Calculated properties

formula	symmetry	case	theory	remark	result	expt.
MgHgF3	No. 221	-	PET-MAD-S 1.6 (machine-learned potential)	-	V/N 12.7 Å3/atom	-
α-Zr	P63/mmc	+1% uniaxial strain along [0001]	revPBE	-	DOS near E_F (about ±0.2 eV) 1.038 states/eV per atom; Fermi-surface average of v_F 2.857 10⁵ m/s	-
MnNiAs2	No. 164	biaxially strained by -2.4% in the (0001) plane	GGA-PBE	not the ground state	magnetization M 0.54 μ_B/atom	-
ZrVWC2	No. 160	-	GGA-PBE	-	DOS near E_F (about ±0.2 eV) 0.331 states/eV per atom	-
TlLuO2	No. 166	-	r²SCAN	-	CBM effective mass 0.56 mₑ	-
Zr3AlC2 MAX phase	P63/mmc	-	r²SCAN	-	formation energy -0.90 eV per atom	-
MnNi	No. 38	uniaxial strain ∥ [010]: +1%	PET-OMat-S (machine-learned potential)	-	elastic strain energy 0.551 meV atom⁻¹; uniaxial tensile stress (negative in compression) 1.525 GPa	-
perovskite-type Mn4C	No. 221	-	GGA-PBEsol	doubtful	magnetization M 0.00 μ_B/atom	-
Sn5S7Se3	P3m1	-	r2SCAN+D3(BJ)	doubtful: it includes the strain energy of another functional's geometry	formation energy -0.54 eV per atom	-
cubic perovskite PbSnO3	-	-	GGA-PBEsol	-	V/N 13.4 Å3/atom	PbSnO3 (Fd-3m): volume = 15.39 Å³/atom (diffraction)
cubic ThO2	-	-	PBE0	-	theoretical bandgap energy 6.87 eV	optical gap = 6.0 eV (approximate value)
AgCu4CoSn2	R3m	-	PET-OMat-S (machine-learned potential)	-	formation energy 0.10 eV per atom	-
CuAu-ordered GaInSb2	-	under 1.5 GPa pressure	r²SCAN	-	lattice parameter a 4.435 Å; lattice constant c 6.309 Å; mass per unit volume 5.728 g cm⁻³; mean distance to the closest neighbouring atom 2.691 Å; mean distance d_avg of the 4 nearest atoms from the Sb site 2.723 Å	-
CdPb3O4	-	2D sheet, biaxial in-plane strain ε = +1.6%	rev-vdW-DF2	-	mean distance to the closest neighbouring atom 2.318 Å; distance between the outermost atomic planes 6.341 Å; minimum first-shell distance around O 2.212 Å; longest center-to-vertex distance in the O coordination polyhedron 2.384 Å	-
InAl2PAs2	No. 44	-	GFN1-xTB (tight binding)	-	V/N 22.8 Å3/atom	-
Al6SiGe	P-6m2	+3% uniaxial strain along [1-100]	PBE+D3(BJ)	-	theoretical bandgap energy 0.00 eV	-